Computed values

Formula & Symmetry & Functional & Result & lab value \\
\hline
orthorhombic BeSiN2 & Pna21 & PBE0 & a-axis lattice constant 4.962 Å; b-axis length 5.730 Å; unit-cell edge length c 4.660 Å & a = 4.977, b = 5.747, c = 4.674 Å (diffraction, on the paper's own axes) \\
sodium chloride & - & r²SCAN & formation energy from the elements -2.10 eV/atom & formation enthalpy -2.1306 eV/atom (298.15 K) \\